Computed values

We ran DFT-PBEsol on AlGa₃In₂As₆ (#1) (+2.4% biaxial strain in the (001) plane, other dimensions held) (remark: doubtful: it relaxed to a cell whose proportions differ from the given one's by over 8%) and found that its strain energy is 12.78 meV per atom and its avg. in-plane stress (+ = tension) is 3.376 GPa.
When AgSbTi₂O₆ (#146) (-2.25% biaxial strain in the (0001) plane) is calculated with MACE-MPA-0 (machine-learned potential) (remark: doubtful: it relaxed to a cell whose proportions differ from the given one's by over 8%), the V/N is 14.4 A^3/atom.
When Al₃ScO₆ (#8) is calculated with DFT (r2SCAN), the density ρ is 3.822 g cm⁻³, the mean nearest-neighbor separation is 1.862 angstrom, the unit cell dimension a is 10.81 angstrom, the cell length b is 2.926 angstrom, the c lattice constant is 6.337 angstrom and the β (conventional cell) is 105.8 deg.
We ran PBEsol+D3(BJ) on cubic Laves phase Al₂Lu (#227) and found that its electronic DOS in a window of about ±0.2 eV centered on the Fermi energy is 0.619 states/eV per atom, its Voigt–Reuss–Hill shear modulus is 74.56 GPa, its E_VRH is 177.6 GPa, its second-order elastic constant C11 is 209.7 GPa, its second-order elastic constant C12 is 38.83 GPa and its second-order elastic constant C44 is 68.09 GPa.
We ran PET-OMat-S (machine-learned potential) on CdBe₃S₃Se (#160) and found that its Voigt–Reuss–Hill shear modulus is 39.65 GPa, its E_VRH is 100.2 GPa, its second-order elastic constant C11 is 117.4 GPa, its second-order elastic constant C12 is 35.52 GPa, its second-order elastic constant C13 is 40.38 GPa and its second-order elastic constant C33 is 180.7 GPa.
When Cd₄P₆ICl (#5) (+1.6% biaxial strain in the (010) plane) is calculated with GLLB-SC, the calculated band gap Eg is 1.95 eV.
When AlCuBr₄ (#65) is calculated with DFT-PBEsol, the calculated lowest direct band-gap energy E_dir is 0.506 eV. In experiments on AlCuBr4 (P-42c), the optical gap is 4.39 eV (powder, diffuse reflectance onset).
We ran DFT-PBE on gupeiite (Fe₃Si) (at 10 GPa) and found that its unit cell dimension a is 5.521 angstrom, its density ρ is 7.719 g cm⁻³, its mean nearest-neighbor separation is 2.391 angstrom, its shortest Si–neighbor distance in the first coordination shell is 2.391 angstrom, its d_max from Si to its first coordination shell is 2.391 angstrom and its (V − V0)/V0 is -4.146 %. In experiments on Fe3Si (BiF3 type (D03), Fm-3m) at ambient pressure, a = 5.655 Å. In experiments on Fe3Si (Fm-3m) at ambient pressure, the density is 7.191 g/cm³ (single crystal, 293 K).